With r2SCAN+rVV10, we obtain for rock-salt InSb (space group Fm-3m) a volume of 27.7 Å³/atom. Experiment gives InSb (F-43m) a volume of 33.85 Å³/atom (diffraction).